Relaxed structures from a DFT study of interstitial Ti in BeO (P63mc)

They can include metastable forms and reference structures, such as a clean host or a free molecule. Learned potentials proposed many of the starting structures, and made any amorphous part.

A periodic cell (Be52O52Ti, charge +2, net moment 2 μB), relaxed in r2SCAN with forces of up to 0.29 eV/Å left:
105
Lattice="6.7271 6.991 0 -2.6908 9.3213 0 4.0363 2.3303 8.741" pbc="T T T"
Be -0.001 1.54 0.003
Be 1.343 3.855 0.021
Be -0.009 6.224 0.012
Be 5.382 6.187 0.005
Be -1.377 8.546 0.018
Be 1.335 13.192 0.012
Be 4.025 13.208 0.015
Be 2.674 7.63 1.284
Be 4.138 10.158 1.288
O 4.099 8.491 1.441
O 2.682 6.141 1.582
O 1.316 8.559 1.571
O -0.099 10.924 1.625
O 2.658 10.876 1.573
O 5.427 10.902 1.58
O 1.322 3.887 1.668
O 4.028 3.87 1.665
O -0.005 6.223 1.665
O 5.369 6.203 1.656
O -1.357 8.546 1.668
O 6.695 8.54 1.657
O 4.026 13.189 1.663
Be 1.137 10.208 2.08
Be 2.653 3.148 2.205
Be 1.323 5.433 2.205
Be 4.035 5.426 2.202
Be -0.037 7.746 2.205
Be 5.4 7.733 2.193
Be -1.407 10.093 2.199
Be 6.718 10.09 2.204
Be 5.373 12.431 2.202
Be 2.689 12.451 2.205
Be 4.025 14.747 2.195
Ti 2.844 9.219 2.873
O 2.669 3.107 3.849
O 4.019 5.432 3.84
O -0.011 7.761 3.85
O 5.363 7.762 3.849
O 8.047 7.765 3.84
O 2.682 12.418 3.844
O 5.377 12.415 3.849
O 4.023 14.748 3.836
O 1.342 5.434 3.856
O 1.302 10.108 3.851
O 6.711 10.096 3.855
O 2.686 7.746 4.13
O 4.041 10.092 4.13
Be 1.327 3.883 4.377
Be 4.022 3.886 4.371
Be 2.687 6.188 4.419
Be 5.371 6.192 4.373
Be 6.714 8.541 4.379
Be -0.048 10.884 4.386
Be 5.387 10.876 4.418
Be 4.032 13.206 4.373
Be 6.718 13.192 4.376
Be 5.353 15.529 4.372
Be 1.259 8.469 4.523
Be 2.702 10.969 4.524
Be 4.131 8.475 4.603
O 4.032 3.876 6.01
O 5.372 6.202 6.018
O 6.714 8.535 6.044
O 9.402 8.533 6.015
O 4.02 13.201 6.021
O 6.723 13.206 6.044
O 5.364 15.526 6.015
O 2.678 6.177 6.09
O 1.305 8.552 6.101
O 2.654 10.89 6.102
O 5.396 10.883 6.093
O 8.054 10.867 6.072
O 4.057 8.521 6.158
Be 2.712 3.083 6.518
Be 4.044 5.413 6.549
Be 8.072 7.748 6.537
Be 6.706 10.073 6.531
Be 5.359 12.442 6.533
Be 8.062 12.433 6.529
Be 4.023 14.757 6.545
Be 5.384 7.725 6.597
Be 2.675 7.761 6.578
Be 1.315 10.103 6.605
Be 4.019 10.098 6.577
Be 2.673 12.443 6.583
Be 6.691 14.768 6.573
O 4.057 5.414 8.197
O 6.719 5.443 8.204
O 5.36 7.724 8.222
O 8.08 7.737 8.188
O 2.687 7.788 8.216
O 4.003 10.102 8.218
O 9.452 10.06 8.152
O 2.673 12.43 8.22
O 5.337 12.45 8.189
O 6.705 14.764 8.21
O 8.058 17.081 8.24
O 6.701 10.058 8.293
O 8.071 12.441 8.293
Be 8.152 10.81 8.539
Be 5.268 10.925 8.639
Be 6.625 13.26 8.645
Be 6.72 8.361 8.666
Be 3.973 13.237 8.709
Be 9.555 13.281 8.656

A periodic cell (Be52O52Ti, charge +2, net moment 2 μB), relaxed in r2SCAN with forces of up to 0.12 eV/Å left:
105
Lattice="6.7271 6.991 0 -2.6908 9.3213 0 4.0363 2.3303 8.741" pbc="T T T"
Be 0.046 1.469 0.003
Be 2.688 6.19 0.006
Be 5.355 6.243 0.008
Be 3.958 8.464 0.024
Be 1.348 8.565 0.008
Be 2.583 10.872 0.021
Be 1.384 13.213 0.008
Be 3.994 13.313 0.001
Be -0.033 4.641 1.263
O 1.278 3.912 1.665
O 4.014 3.889 1.666
O -0.004 6.143 1.663
O 2.702 6.221 1.678
O 5.366 6.218 1.665
O -1.344 8.521 1.655
O 1.339 8.537 1.668
O 6.722 8.51 1.661
O 4.025 8.552 1.67
O -0.023 10.88 1.654
O 2.68 10.882 1.661
O 4.003 13.225 1.659
O 5.421 10.903 1.793
Be 2.716 3.077 2.205
Be 4.048 5.438 2.212
Be 5.36 7.748 2.199
Be -0.006 7.809 2.207
Be 2.69 7.782 2.217
Be -1.338 10.068 2.202
Be 1.329 10.101 2.198
Be 3.985 10.084 2.224
Be 2.657 12.431 2.201
Be 4.018 14.783 2.202
Be 1.483 5.517 2.336
Be 6.705 9.912 2.345
Be 5.211 12.51 2.342
O 2.67 3.103 3.824
O -0.008 7.759 3.824
O 5.38 7.768 3.836
O 8.066 7.756 3.841
O 1.332 10.103 3.831
O 4.024 10.103 3.845
O 2.679 12.429 3.837
O 4.029 14.757 3.84
O 1.355 5.446 3.903
O 4.022 5.44 3.871
O 2.686 7.761 3.871
O 6.723 10.071 3.893
O 5.355 12.446 3.892
Be 1.346 3.857 4.402
Be 4.023 3.865 4.363
Be 2.707 6.227 4.433
Be 5.39 6.219 4.359
Be 6.727 8.506 4.412
Be 1.325 8.56 4.36
Be 4.045 8.553 4.364
Be -0.014 10.866 4.378
Be 2.672 10.876 4.378
Be 5.362 10.872 4.409
Be 3.994 13.221 4.413
Be 6.703 13.229 4.402
Be 5.375 15.532 4.377
O 4.025 3.844 5.991
O 5.41 6.217 5.994
O 6.722 8.525 6.037
O 1.311 8.575 5.988
O 4.059 8.568 5.997
O 9.398 8.553 6.021
O 8.052 10.847 6.018
O 2.684 10.868 6.021
O 5.382 10.885 6.034
O 4.01 13.209 6.036
O 6.69 13.221 6.018
O 5.39 15.537 6.02
O 2.687 6.218 6.166
Be 4.149 5.354 6.476
Be 5.384 7.762 6.521
Be 2.675 7.916 6.475
Be 4.04 10.13 6.541
Be 7.936 12.357 6.512
Be 4.071 14.755 6.542
Be 2.676 3.1 6.558
Be 8.072 7.763 6.564
Be 1.32 10.128 6.552
Be 6.705 10.068 6.57
Be 2.684 12.405 6.56
Be 5.346 12.434 6.57
Be 6.724 14.772 6.555
O 4.33 5.261 8.096
O 2.683 8.119 8.094
O 6.816 5.429 8.204
O 5.362 7.74 8.203
O 8.068 7.766 8.222
O 6.682 10.032 8.223
O 9.397 10.136 8.217
O 4.063 10.162 8.202
O 7.775 12.263 8.161
O 2.701 12.38 8.211
O 5.324 12.434 8.217
O 6.764 14.756 8.215
O 8.027 17.157 8.21
Ti 9.404 13.202 8.361
Be 5.512 6.161 8.629
Be 4.064 8.672 8.627
Be 2.685 10.873 8.739
Be 4.018 13.187 8.74

A periodic cell (Be52O52Ti, charge +4), relaxed in HSE06 with forces of up to 0.12 eV/Å left:
105
Lattice="6.7271 6.991 0 -2.6908 9.3213 0 4.0363 2.3303 8.741" pbc="T T T"
Be 1.364 3.89 0.023
Be 0.008 6.193 0.017
Be 2.682 6.216 0.019
Be 1.37 8.543 0.023
Be 4.001 8.575 0.044
Be 2.699 10.867 0.027
Be 5.375 10.883 0.018
Be 4.036 13.145 0.05
Be 1.348 13.182 0.026
Be 0.056 10.886 0.056
Ti 6.734 6.986 0.797
O 1.351 3.868 1.67
O 4.046 3.889 1.686
O 0.001 6.219 1.656
O 2.71 6.21 1.661
O 1.337 8.539 1.67
O 4.041 8.547 1.68
O 0.012 10.869 1.71
O 2.696 10.869 1.69
O 5.398 10.86 1.661
O 4.037 13.192 1.691
O 5.427 6.234 1.8
O 6.738 8.489 1.804
O -1.383 8.565 1.806
Be 2.699 3.124 2.208
Be 1.35 5.438 2.19
Be 3.992 5.417 2.22
Be 0.054 7.724 2.221
Be 2.678 7.758 2.2
Be 1.374 10.08 2.211
Be 4.047 10.113 2.206
Be 6.737 10.151 2.216
Be 2.686 12.407 2.207
Be 5.411 12.406 2.205
Be 5.242 7.849 2.408
Be -1.204 10.167 2.424
Be 4.043 14.586 2.409
O 1.35 5.437 3.834
O 2.693 7.765 3.838
O 6.739 10.095 3.844
O 5.396 12.419 3.845
O 2.708 3.103 3.905
O 4.044 5.436 3.87
O 0.004 7.754 3.851
O 5.37 7.773 3.936
O 1.354 10.096 3.908
O 4.047 10.091 3.867
O 2.697 12.418 3.907
O 4.044 14.728 3.939
O 8.1 7.772 3.969
Be 4.047 3.906 4.314
Be 2.722 10.853 4.304
Be 1.325 3.91 4.359
Be 2.671 6.222 4.366
Be 5.389 6.211 4.424
Be 1.348 8.498 4.365
Be 4.007 8.535 4.414
Be 6.712 8.575 4.424
Be 0.02 10.879 4.384
Be 5.408 10.879 4.372
Be 4.086 13.173 4.411
Be 6.738 13.19 4.39
Be 5.409 15.492 4.429
O 2.672 6.238 6.013
O 5.415 6.226 6.043
O 1.337 8.513 6.019
O 4.032 8.509 6.036
O 6.7 8.561 6.042
O 5.426 10.876 6.016
O 8.064 10.894 6.015
O 4.071 13.189 6.042
O 6.733 13.198 6.045
O 5.38 15.49 6.046
O 4.049 3.914 6.137
O 9.406 8.533 6.143
O 2.725 10.848 6.139
Be 2.629 3.158 6.369
Be 1.355 10.005 6.369
Be 2.767 12.453 6.366
Be 4.035 5.64 6.5
Be 7.896 7.656 6.508
Be 4.223 9.996 6.497
Be 2.678 7.763 6.58
Be 5.381 7.766 6.595
Be 6.743 10.11 6.582
Be 5.423 12.416 6.585
Be 8.065 12.45 6.571
Be 4.046 14.733 6.594
Be 6.724 14.722 6.587
Be 4.049 4.026 7.826
Be 9.301 8.469 7.826
Be 2.825 10.793 7.827
O 4.038 5.508 8.143
O 8.019 7.722 8.147
O 4.113 10.06 8.142
O 6.724 5.404 8.24
O 2.678 7.783 8.226
O 5.388 7.762 8.231
O 6.762 10.099 8.228
O 9.468 10.074 8.16
O 2.659 12.396 8.168
O 5.381 12.419 8.238
O 8.086 12.418 8.226
O 6.736 14.76 8.238
O 8.078 17.128 8.164

A periodic cell (Be52O52Ti, charge +3, net moment 1 μB), relaxed in HSE06 with forces of up to 0.32 eV/Å left:
105
Lattice="6.7271 6.991 0 -2.6908 9.3213 0 4.0363 2.3303 8.741" pbc="T T T"
Be -1.357 8.514 0.002
Be 1.355 13.229 0
O 1.293 3.905 1.604
O -0.006 6.222 1.613
O 2.651 6.249 1.591
O 5.389 6.247 1.6
O -1.37 8.53 1.633
O 4.018 8.546 1.608
O 1.315 8.557 1.616
O 6.715 8.56 1.618
O -0.035 10.846 1.605
O 2.669 10.847 1.594
O 5.347 10.882 1.622
O 4.049 13.213 1.603
O 4.015 3.892 1.804
Be 4.012 5.599 2.04
Be 2.796 12.352 2.043
Be 2.519 3.027 2.089
Be 1.323 5.459 2.144
Be 2.654 7.807 2.142
Be 5.372 7.817 2.126
Be 1.317 10.089 2.147
Be 4.022 10.079 2.147
Be 5.409 12.425 2.128
Be 4.023 14.759 2.115
Be -0.014 7.769 2.156
Be -1.385 10.072 2.157
Be 6.678 10.108 2.155
O 2.411 2.962 3.743
O 4.013 5.728 3.738
O 2.906 12.289 3.74
O 1.364 5.442 3.806
O 8.013 7.713 3.813
O -0.024 7.769 3.815
O 2.64 7.834 3.802
O 5.386 7.84 3.788
O 1.31 10.133 3.81
O 4.031 10.07 3.801
O 6.667 10.104 3.805
O 5.451 12.416 3.792
O 3.975 14.724 3.824
Ti 4.026 3.903 3.897
Be 5.413 6.373 4.23
Be 4.178 13.158 4.233
Be 2.603 6.339 4.348
Be 1.304 8.572 4.342
Be 4.014 8.558 4.334
Be 6.718 8.573 4.343
Be 5.358 10.856 4.338
Be 6.748 13.218 4.343
Be 5.375 15.523 4.349
Be 1.223 3.892 4.354
Be -0.088 10.792 4.358
Be 2.713 10.762 4.351
Be 5.397 4.682 5.644
O 4.098 3.939 5.999
O 5.377 6.162 5.99
O 2.641 6.251 5.991
O 4.03 8.532 5.988
O 6.716 8.547 6.001
O 1.321 8.556 5.998
O 9.403 8.564 5.998
O 2.678 10.836 5.993
O 5.355 10.886 5.989
O 8.058 10.891 5.987
O 3.973 13.241 5.993
O 6.697 13.218 5.999
O 5.396 15.559 6.015
Be 2.663 7.81 6.54
Be 5.371 7.843 6.549
Be 1.314 10.082 6.54
Be 4.041 10.073 6.543
Be 6.706 10.109 6.534
Be 9.348 10.087 6.545
Be 5.42 12.395 6.549
Be 8.029 12.439 6.537
Be 6.739 14.765 6.548
Be 8.066 7.8 6.552
Be 3.863 5.56 6.657
Be 2.689 12.238 6.66
Be 4.193 14.863 6.686
O 4.005 5.457 8.201
O 6.733 5.457 8.242
O 2.675 7.776 8.174
O 5.366 7.771 8.159
O 8.061 7.77 8.212
O 4.02 10.097 8.177
O 6.708 10.111 8.165
O 9.409 10.116 8.159
O 2.674 12.414 8.204
O 5.356 12.432 8.161
O 8.052 12.437 8.168
O 6.703 14.77 8.214
O 8.059 17.097 8.175
Be 4.011 3.89 8.733
Be 5.345 6.249 8.729
Be 4.018 8.552 8.712
Be 6.696 8.572 8.695
Be 9.421 8.567 8.694
Be 5.361 10.872 8.714
Be 8.048 10.886 8.706
Be 4.028 13.18 8.729
Be 6.708 13.191 8.698
Be 9.367 13.228 8.738
Be 8.074 15.548 8.696

A periodic cell (Be52O52Ti, charge +2, net moment 2 μB), relaxed in HSE06 with forces of up to 0.19 eV/Å left:
105
Lattice="6.7271 6.991 0 -2.6908 9.3213 0 4.0363 2.3303 8.741" pbc="T T T"
Be 0.003 1.563 0.011
Be 1.352 3.889 0.009
Be 0.017 6.21 0.038
Be 2.689 6.221 0.007
Be 5.356 6.233 0.043
Be -1.342 8.571 0.037
Be 1.376 8.55 0.025
Be 2.699 10.884 0.032
Be 5.405 10.862 0.02
Be 4.041 13.216 0.03
O 4.025 3.919 1.632
O 1.341 8.522 1.64
O 4.047 8.515 1.628
O -0.029 10.901 1.624
O 5.426 10.884 1.634
O 4.066 13.23 1.647
O 1.362 3.896 1.652
O 0.001 6.205 1.662
O 2.682 6.224 1.651
O 5.381 6.212 1.668
O -1.34 8.561 1.663
O 6.725 8.553 1.653
O 2.697 10.883 1.797
Be 4.164 10.04 2.111
Be 1.225 10.051 2.112
Be 2.694 12.581 2.145
Be 2.698 3.125 2.179
Be 1.35 5.438 2.195
Be 4.02 5.467 2.194
Be -0.023 7.743 2.175
Be 2.691 7.763 2.152
Be 5.407 7.75 2.172
Be -1.363 10.114 2.19
Be 6.768 10.103 2.19
Be 5.391 12.425 2.193
Be 4.05 14.784 2.202
O 1.056 9.938 3.731
O 4.336 9.934 3.73
O 2.733 3.108 3.841
O 3.999 5.509 3.848
O -0.053 7.697 3.833
O 5.426 7.715 3.828
O 2.679 7.8 3.835
O 8.028 7.778 3.843
O 6.808 10.101 3.845
O 2.698 12.769 3.79
O 1.348 5.443 3.851
O 5.363 12.4 3.85
O 4.07 14.806 3.851
Ti 2.695 10.898 3.988
Be 1.233 8.461 4.256
Be 4.135 8.459 4.256
Be 1.384 3.892 4.379
Be 4.007 3.991 4.389
Be 2.67 6.228 4.377
Be 5.396 6.203 4.374
Be 6.731 8.548 4.371
Be -0.094 10.879 4.371
Be 5.495 10.858 4.376
Be 6.714 13.169 4.38
Be 4.084 13.299 4.396
Be 5.376 15.559 4.378
Be 2.686 9.362 5.631
O 4.048 3.887 6.033
O 2.689 6.197 6.043
O 5.38 6.227 6.03
O 1.4 8.591 6.029
O 3.974 8.588 6.021
O 6.705 8.555 6.029
O 9.389 8.57 6.031
O 5.417 10.898 6.042
O 8.085 10.888 6.036
O 4.05 13.212 6.043
O 6.741 13.225 6.042
O 5.401 15.551 6.038
O 2.694 10.823 6.152
Be 2.688 3.138 6.573
Be 4.056 5.428 6.576
Be 5.421 7.749 6.582
Be 8.046 7.78 6.574
Be 6.761 10.102 6.573
Be 8.064 12.417 6.585
Be 2.699 12.479 6.594
Be 5.405 12.46 6.585
Be 6.691 14.747 6.594
Be 4.042 14.775 6.57
Be 2.694 7.616 6.681
Be 1.2 10.21 6.71
Be 4.183 10.199 6.707
O 4.047 5.441 8.209
O 6.732 5.454 8.202
O 2.697 7.766 8.236
O 5.376 7.777 8.203
O 8.068 7.783 8.21
O 6.735 10.101 8.209
O 9.427 10.103 8.212
O 2.696 12.438 8.213
O 5.398 12.443 8.243
O 8.072 12.438 8.243
O 6.738 14.764 8.232
O 4.059 10.107 8.26
O 8.053 17.105 8.262
Be 8.081 10.865 8.733
Be 4.03 13.231 8.737
Be 5.37 15.559 8.74

A periodic cell (Be52O52Ti, net moment 2 μB), relaxed in HSE06 with forces of up to 0.15 eV/Å left:
105
Lattice="6.7271 6.991 0 -2.6908 9.3213 0 4.0363 2.3303 8.741" pbc="T T T"
Be 0.014 4.7 1.252
O 4.018 3.9 1.648
O 5.371 6.231 1.644
O -1.34 8.523 1.641
O 1.34 8.546 1.649
O 6.733 8.536 1.64
O 4.034 8.574 1.642
O -0.02 10.893 1.638
O 2.687 10.889 1.632
O 4.017 13.227 1.643
O 2.702 6.232 1.655
O 1.307 3.939 1.808
O 0.015 6.171 1.849
O 5.432 10.925 1.857
Be 2.686 3.111 2.182
Be 4.042 5.449 2.18
Be -0.001 7.776 2.192
Be 2.692 7.792 2.179
Be 5.371 7.774 2.162
Be -1.333 10.078 2.167
Be 1.334 10.111 2.161
Be 4.022 10.117 2.197
Be 2.668 12.438 2.166
Be 4.027 14.782 2.172
Be 6.726 9.977 2.326
Be 5.258 12.512 2.348
Be 1.471 5.525 2.363
O 2.684 3.1 3.82
O 4.025 5.444 3.834
O -0.017 7.786 3.829
O 2.685 7.771 3.834
O 5.383 7.779 3.8
O 8.074 7.763 3.809
O 1.338 10.116 3.801
O 4.018 10.108 3.833
O 2.688 12.431 3.811
O 4.031 14.762 3.814
O 1.368 5.463 3.938
O 6.725 10.083 3.897
O 5.341 12.457 3.923
Be 4.028 3.863 4.331
Be 5.386 6.223 4.324
Be 1.318 8.571 4.329
Be 4.039 8.56 4.334
Be 1.355 3.872 4.389
Be 2.709 6.235 4.431
Be 6.741 8.529 4.363
Be -0.005 10.875 4.353
Be 2.678 10.877 4.362
Be 5.359 10.877 4.4
Be 3.993 13.229 4.408
Be 6.705 13.242 4.396
Be 5.369 15.543 4.362
O 4.025 3.825 5.939
O 5.401 6.22 5.938
O 1.282 8.584 5.933
O 4.053 8.564 5.947
O 6.76 8.554 5.958
O 9.403 8.553 5.994
O 2.686 10.86 6.006
O 5.374 10.882 6.03
O 8.061 10.858 6.001
O 3.999 13.217 6.034
O 6.68 13.232 6.008
O 5.365 15.547 6.005
O 2.682 6.22 6.092
Be 4.116 5.357 6.445
Be 5.421 7.783 6.432
Be 2.648 7.885 6.439
Be 2.679 3.109 6.532
Be 8.073 7.775 6.541
Be 1.32 10.119 6.536
Be 6.718 10.085 6.548
Be 7.97 12.391 6.523
Be 6.705 14.779 6.537
Be 4.038 10.095 6.559
Be 2.678 12.401 6.551
Be 5.344 12.438 6.565
Be 4.032 14.775 6.564
O 4.321 5.149 7.98
O 5.54 7.836 8.002
O 2.558 8.155 7.971
O 7.773 12.287 8.105
O 6.74 5.466 8.206
O 8.095 7.782 8.194
O 4.065 10.069 8.204
O 6.707 10.067 8.195
O 9.394 10.127 8.19
O 2.717 12.337 8.196
O 5.304 12.43 8.204
O 6.706 14.772 8.191
O 8.016 17.173 8.19
Ti 2.761 6.257 8.432
Be 5.248 6.315 8.546
Be 4.051 8.365 8.503
Be 4.092 3.789 8.697
Be 6.751 8.549 8.694
Be 9.397 8.584 8.724
Be 2.714 10.823 8.72
Be 8.002 10.85 8.718
Be 5.359 10.857 8.723
Be 3.998 13.224 8.718
Be 6.63 13.196 8.715
Be 5.359 15.55 8.723
Be 8.005 15.642 8.695

A periodic cell (Be52O52Ti, charge -1, net moment 3 μB), relaxed in HSE06:
105
Lattice="6.7271 6.991 0 -2.6908 9.3213 0 4.0363 2.3303 8.741" pbc="T T T"
Be 0.073 4.663 1.259
O 5.371 6.224 1.642
O -1.336 8.509 1.645
O 1.34 8.547 1.648
O -0.021 10.892 1.646
O 2.688 10.89 1.631
O 4.022 13.222 1.643
O 4.02 3.898 1.656
O 2.697 6.231 1.654
O 6.75 8.505 1.69
O 4.03 8.566 1.668
O 1.321 3.95 1.93
O 0.025 6.165 1.853
O 5.429 10.962 1.921
Be 2.679 3.111 2.194
Be 4.038 5.449 2.171
Be 0.005 7.768 2.184
Be 2.695 7.792 2.169
Be 5.375 7.775 2.161
Be -1.333 10.067 2.17
Be 1.337 10.113 2.155
Be 4.037 10.119 2.191
Be 2.677 12.435 2.161
Be 4.028 14.773 2.163
Be 6.712 9.972 2.323
Be 1.474 5.524 2.388
Be 5.278 12.514 2.353
O 2.689 3.084 3.83
O 4.022 5.442 3.824
O -0.016 7.79 3.827
O 2.68 7.772 3.83
O 5.38 7.781 3.802
O 8.079 7.754 3.817
O 1.344 10.112 3.801
O 4.013 10.11 3.844
O 2.693 12.427 3.806
O 4.032 14.76 3.805
O 6.715 10.078 3.913
O 5.34 12.469 3.938
O 1.365 5.48 3.959
Be 4.028 3.85 4.317
Be 5.391 6.229 4.303
Be 1.32 8.568 4.331
Be 4.031 8.562 4.332
Be 1.35 3.872 4.384
Be 2.706 6.242 4.43
Be 6.745 8.532 4.362
Be -0.002 10.864 4.357
Be 2.679 10.878 4.37
Be 5.359 10.879 4.405
Be 3.991 13.23 4.414
Be 6.7 13.249 4.404
Be 5.369 15.541 4.364
O 4.016 3.809 5.903
O 5.413 6.242 5.898
O 1.283 8.575 5.935
O 4.044 8.565 5.945
O 9.407 8.532 5.988
O 6.771 8.566 5.955
O 2.682 10.863 6.014
O 5.371 10.887 6.039
O 8.064 10.866 5.997
O 3.983 13.223 6.04
O 6.666 13.246 6.005
O 5.356 15.546 6.005
O 2.688 6.221 6.07
Be 4.115 5.358 6.372
Be 5.425 7.802 6.407
Be 2.678 3.094 6.519
Be 8.071 7.773 6.543
Be 2.645 7.858 6.459
Be 1.325 10.107 6.546
Be 7.971 12.409 6.524
Be 6.697 14.783 6.544
Be 4.033 10.094 6.57
Be 6.73 10.103 6.567
Be 2.655 12.414 6.582
Be 5.333 12.445 6.574
Be 4.016 14.779 6.569
O 4.408 5.141 7.844
O 5.539 7.859 7.966
O 2.547 8.107 7.98
O 9.394 10.054 8.144
O 7.723 12.343 8.07
O 6.744 5.481 8.216
O 8.085 7.778 8.195
O 4.063 10.062 8.207
O 6.729 10.091 8.206
O 2.69 12.335 8.219
O 5.277 12.441 8.209
O 6.686 14.787 8.193
O 8.017 17.147 8.194
Ti 2.827 6.135 8.513
Be 5.223 6.33 8.454
Be 4.038 8.321 8.491
Be 3.984 3.894 8.701
Be 6.751 8.572 8.683
Be 9.399 8.567 8.713
Be 2.707 10.824 8.72
Be 5.37 10.86 8.716
Be 8.113 10.948 8.72
Be 3.961 13.227 8.721
Be 6.616 13.215 8.704
Be 5.352 15.557 8.73
Be 8.015 15.613 8.692

A periodic cell (Be52O52Ti, charge -2), relaxed in HSE06:
105
Lattice="6.7271 6.991 0 -2.6908 9.3213 0 4.0363 2.3303 8.741" pbc="T T T"
Be -0.003 5.82 0.085
Be 4.374 8.792 0.078
Be 5.926 9.503 1.448
Be 0.134 4.132 1.45
O 5.338 6.149 1.645
O -0.048 10.894 1.649
O 2.645 10.894 1.645
O 4.031 13.232 1.639
O 4.068 3.881 1.655
O 2.743 6.321 1.651
O 6.674 8.224 1.74
O -1.324 8.505 1.65
O 1.345 8.578 1.656
O 4.053 8.583 1.743
O 1.61 4.119 1.761
O 0.03 6.219 1.751
O 5.249 10.971 1.889
Be 2.703 3.121 2.201
Be 4.013 5.425 2.167
Be 0.011 7.788 2.174
Be 2.694 7.83 2.179
Be -1.356 10.06 2.205
Be 1.306 10.124 2.166
Be 2.698 12.442 2.164
Be 4.038 14.767 2.157
Be 1.478 5.584 2.281
Be 5.332 7.623 2.258
Be 3.937 10.153 2.282
Be 5.322 12.516 2.282
O 2.681 3.093 3.825
O 4.017 5.447 3.831
O -0.009 7.806 3.833
O 2.673 7.798 3.848
O 8.073 7.766 3.845
O 1.333 10.124 3.82
O 2.7 12.435 3.808
O 4.036 14.772 3.802
O 1.352 5.503 3.894
O 5.348 7.776 3.852
O 3.987 10.12 3.893
O 6.706 10.131 3.939
O 5.359 12.492 3.893
Be 1.302 3.882 4.345
Be 4.019 3.851 4.301
Be 5.404 6.242 4.317
Be 6.728 8.612 4.341
Be 2.681 6.256 4.392
Be 1.323 8.58 4.355
Be 4.023 8.573 4.384
Be -0.02 10.878 4.356
Be 2.668 10.895 4.398
Be 5.397 10.887 4.388
Be 4.012 13.234 4.389
Be 6.708 13.255 4.381
Be 5.37 15.557 4.369
O 4.02 3.818 5.882
O 5.443 6.27 5.889
O 2.692 6.249 6.035
O 9.397 8.534 5.983
O 1.307 8.585 5.977
O 4.042 8.579 5.998
O 6.745 8.574 5.993
O 2.667 10.886 6.026
O 5.36 10.921 6.038
O 8.073 10.902 5.993
O 3.992 13.237 6.023
O 6.679 13.257 5.996
O 5.368 15.55 6.011
Be 4.125 5.397 6.261
Be 2.662 3.097 6.49
Be 5.411 7.817 6.499
Be 8.053 7.787 6.543
Be 2.669 7.873 6.518
Be 7.985 12.434 6.517
Be 1.322 10.126 6.557
Be 4.04 10.123 6.61
Be 6.725 10.132 6.577
Be 2.659 12.434 6.566
Be 5.341 12.455 6.569
Be 4.021 14.787 6.562
Be 6.707 14.79 6.552
O 4.412 5.234 7.725
O 5.487 7.822 8.097
O 2.606 8.027 8.079
O 9.406 10.006 8.092
O 7.816 12.424 8.084
O 6.767 5.461 8.209
O 8.068 7.774 8.193
O 6.691 10.113 8.181
O 4.043 10.165 8.2
O 2.679 12.396 8.207
O 5.309 12.472 8.205
O 6.704 14.799 8.194
O 8.035 17.133 8.197
Ti 3 6.059 8.523
Be 3.975 3.875 8.655
Be 5.372 6.284 8.654
Be 9.392 8.545 8.708
Be 6.742 8.628 8.692
Be 2.718 10.859 8.726
Be 5.378 10.872 8.701
Be 3.979 13.225 8.731
Be 6.645 13.227 8.708
Be 5.372 15.558 8.738
Be 8.044 15.6 8.709

A periodic cell (Be52O52Ti, charge -3, net moment 1 μB), relaxed in HSE06 with forces of up to 0.14 eV/Å left:
105
Lattice="6.7271 6.991 0 -2.6908 9.3213 0 4.0363 2.3303 8.741" pbc="T T T"
Be 1.373 3.829 0.02
Be 2.697 6.235 0.026
Be 5.372 6.273 0.043
Be -1.341 8.631 0.009
Be 0.071 10.906 0.001
Be 0.034 1.499 0.055
Be 1.277 13.312 0.074
Be 3.925 13.465 0.133
Be 4.053 8.415 0.179
O 4.17 9.894 0.251
Be 5.598 10.641 0.307
O 1.36 8.592 1.648
Be 5.319 12.402 1.628
O 1.349 3.861 1.681
O 3.968 3.931 1.72
O 2.651 6.205 1.673
O 5.389 6.222 1.698
O 0 6.251 1.743
O 6.74 8.511 1.722
O -1.347 8.577 1.663
O 0.003 10.894 1.67
O 2.656 10.959 1.733
O 4.028 8.338 1.841
O 3.93 13.316 1.774
Be 4.045 10.043 1.908
O 5.493 10.792 1.918
Be 2.684 3.125 2.225
Be 1.294 5.425 2.176
Be 4.029 5.457 2.203
Be 2.648 7.743 2.238
Be -0.011 7.789 2.166
Be -1.321 10.1 2.223
Be 1.367 10.152 2.198
Be 2.657 12.473 2.235
Be 5.399 7.729 2.288
Be 6.784 10.064 2.315
Be 4.04 14.794 2.264
O 1.334 5.423 3.801
O 4.063 5.452 3.815
O -0.024 7.824 3.781
O 1.324 10.141 3.834
O 5.278 12.419 3.843
O 2.682 3.129 3.879
O 2.657 7.787 3.854
O 5.412 7.771 3.918
O 8.09 7.787 3.873
O 4.003 10.093 3.899
O 6.772 10.083 3.927
O 2.646 12.462 3.888
O 4.044 14.803 3.894
Be 6.594 13.206 4.19
Be 2.699 6.216 4.272
Be 1.298 8.581 4.34
Be 5.341 10.915 4.305
Be 1.343 3.912 4.41
Be 4.027 3.911 4.41
Be 5.388 6.216 4.417
Be 4.045 8.591 4.365
Be 6.757 8.557 4.435
Be 0.005 10.901 4.412
Be 2.69 10.892 4.361
Be 4.032 13.204 4.366
Be 5.399 15.549 4.434
O 6.557 13.218 5.727
O 2.765 6.209 5.814
O 1.321 8.633 5.915
O 5.387 6.213 6.039
O 4.125 8.618 6.05
O 9.412 8.598 6.05
O 2.671 10.928 6.019
O 5.403 10.912 6.011
O 3.997 13.234 6.048
O 4.015 3.917 6.053
O 6.772 8.585 6.053
O 8.071 10.964 6.068
O 5.373 15.579 6.061
Be 8.013 12.632 6.237
Be 2.729 7.813 6.368
Be 5.464 7.745 6.548
Be 4.049 10.228 6.517
Be 5.389 12.477 6.479
Be 2.677 3.166 6.607
Be 3.998 5.5 6.604
Be 8.1 7.785 6.606
Be 1.357 10.115 6.582
Be 6.733 10.161 6.578
Be 2.676 12.473 6.578
Be 4.065 14.776 6.583
Be 6.887 14.685 6.684
O 7.809 13.573 7.393
O 4.066 10.403 8.136
Be 8.886 14.348 8.089
O 6.755 5.435 8.235
O 5.599 7.639 8.152
O 6.718 10.114 8.238
O 2.724 12.476 8.233
O 5.482 12.525 8.179
O 8.043 17.284 8.229
O 4.137 5.293 8.258
O 8.073 7.873 8.256
O 9.419 10.109 8.254
Ti 3.793 8.44 8.399
O 6.618 15.071 8.361
Be 5.429 10.997 8.734
Be 6.921 13.272 8.674
